According to r²SCAN-L, ordered ScW0.5Mo0.5 in #99 (remark: doubtful: it includes the strain energy of another functional's geometry) has a formation energy of 0.05 eV/atom.
At the PET-OMat-S (machine-learned potential) level, Mg2Cu3Ge in R-3m (remark: without LO-TO splitting) shows a highest zone-center phonon frequency of 297 cm-1.
According to vdW-DF2, Ti2InC in #160 has a volume of 16.1 Å³/atom.
At the HSE06 level, Ga3AlN3As in #160 shows a calculated band gap of 0.37 eV.
According to HSEsol, CrAs2 (chromium diarsenide) in #12 (+4.5% axial strain in the [001] direction) has a volume of 14.7 Å³/atom.
According to r²SCAN, YbNi4Zn in F-43m (remark: doubtful) has a formation energy of -0.29 eV/atom.
According to rSCAN, Tl4SbBi3 in P-43m has a volume of 40.5 Å³/atom.
According to PET-OMAD-S (machine-learned potential), Ca2MgTe3 in P-3m1 has a formation energy of -1.38 eV/atom.
At the AM05+SOC level, IrRh2Al3 in #123 shows a volume of 13.2 Å³/atom.
At the RPA@r²SCAN level, TiNi2Sn in #225 shows a formation energy of -0.46 eV/atom. In the lab, it shows a formation enthalpy of -187 kJ/mol (298 K, direct reaction calorimetry).
At the HSE06+D3 level, Se in Cmcm shows a calculated band gap of 1.55 eV. In the lab, Se (P3121) shows a band gap of 1.75 eV (300 K).
At the r²SCAN+rVV10 level, AuTlI2Br2 in #15 shows a formation energy of -0.61 eV/atom.
According to LDA, In2SnO5 in #63 has a calculated band gap of 1.35 eV.
At the SevenNet-0 (machine-learned potential) level, Ni2In in Fd-3m shows a volume of 14.0 Å³/atom. Measurements on Ni2In (P63/mmc) find a volume of 12.97 Å³/atom (diffraction).
At the HSE06 level, Hf2GeN in #194 ((0001) biaxial strain, ε = +1.2%) shows a volume of 15.4 Å³/atom.
According to optPBE-vdW, SrAu2Al2 in I4/mmm has a density of states within about 0.2 eV of the Fermi level of 0.506 states/eV per atom.